Computed values

Q: What does r²SCAN give for Pt$_{8}$AgAu (#10) (remark: without LO-TO splitting)?
A: The highest-frequency Γ mode without LO–TO splitting is 204 1/cm.

Q: What does DFT-LDA give for TiS$_{2}$ (#186) (biaxial ε$_{∥}$ = +2.4%, (0001) plane) (remark: without LO-TO splitting)?
A: The highest-frequency Γ mode without LO–TO splitting is 382 1/cm.

Task: estimate the r²SCAN result for La2Y2PSbBi2 (P2/m) (-2.4% biaxial strain in the (100) plane) (remark: without LO-TO splitting).
Answer: highest-frequency Γ mode without LO–TO splitting 234 1/cm

Task: estimate the r²SCAN result for Hg$_{5}$S$_{3}$Te$_{2}$ (#119) (remark: without LO-TO splitting).
Answer: highest-frequency Γ mode without LO–TO splitting 243 1/cm

Task: estimate the r²SCAN result for ThCr2Si2-type LaCo$_{2}$P$_{2}$ (4 GPa) (remark: without LO-TO splitting).
Answer: highest-frequency Γ mode without LO–TO splitting 388 1/cm
Experimentally, LaCo2P2 (I4/mmm) at ambient pressure has a highest zone-centre phonon of 347.6 cm⁻¹ (single crystal, Raman).

Task: estimate the GGA-PBEsol result for NbW (#227) (-2% uniaxial deformation along [001]) (remark: without LO-TO splitting).
Answer: highest-frequency Γ mode without LO–TO splitting 257 1/cm

Task: estimate the HSE result for W2Co3Al (Cmmm) (-3.6% biaxial strain in the (001) plane) (remark: without LO-TO splitting).
Answer: highest-frequency Γ mode without LO–TO splitting 494 1/cm

Task: estimate the HSE result for RhAg4 (I4/m) (-2.4% uniaxial strain along [001]) (remark: without LO-TO splitting).
Answer: highest-frequency Γ mode without LO–TO splitting 167 1/cm